PET-OMat-S (machine-learned potential) gives rhombohedral magnesium hexafluorostannate (space group R-3, rhombohedral) a mean atomic volume of 15 Å^3/atom.

BEEF-vdW predicts that rhombohedral Zr2TiTe6 (space group R-3, rhombohedral) has a mean atomic volume of 31 Å^3/atom.

rMS-RPBEl predicts that orthorhombic Ca2Au (space group Cmce, orthorhombic) (+1% strain applied along the [100] axis) has a mean atomic volume of 36 Å^3/atom.

HSE06 gives In2GaAlP4 (space group Pm) a mean atomic volume of 23 Å^3/atom.

N12 predicts that monoclinic Sr2Sb2O5 (space group C2/m, monoclinic) has a mean atomic volume of 18 Å^3/atom.

PBEsol predicts that HfSnO4 (space group I41/amd) has a mean atomic volume of 13 Å^3/atom.

PBEsol gives rhombohedral Co3RuGeSi3 (space group R3, rhombohedral) a mean atomic volume of 12 Å^3/atom.

GFN1-xTB (tight binding) gives SiGe (space group R-3m) a mean atomic volume of 23 Å^3/atom.

r2SCAN predicts that orthorhombic Ge2SiC (space group Pmm2, orthorhombic) (-1.5% equibiaxial strain in (001)) (remark: doubtful: the k-mesh, or the interpolation on it, may be too coarse) has a mean atomic volume of 16 Å^3/atom.

LDA predicts that trigonal Rb2AgRhH6 (space group P-3m1, trigonal) (-4.5% equibiaxial strain in (0001)) has a mean atomic volume of 14 Å^3/atom.

SevenNet-0 (machine-learned potential) gives rhombohedral Sr2BiSbO6 (space group R-3, rhombohedral) a mean atomic volume of 15 Å^3/atom.

r2SCAN predicts that bixbyite alumina has a mean atomic volume of 9 Å^3/atom. Measurements on Al2O3 (R-3c) find a volume of 8.49 Å³/atom (diffraction).

HSE06+D3(BJ) predicts that trigonal ZrTaSnSe6 (space group P3m1, trigonal) has a mean atomic volume of 23 Å^3/atom.

PBEsol predicts that tetragonal Ga4As2BiP (space group I-4, tetragonal) has a mean atomic volume of 24 Å^3/atom.

PBEsol gives InAl4AsSb4 (space group R3m) a mean atomic volume of 29 Å^3/atom.

HSE06 predicts that cubic YInF6 (space group Fm-3m, cubic) has a mean atomic volume of 19 Å^3/atom.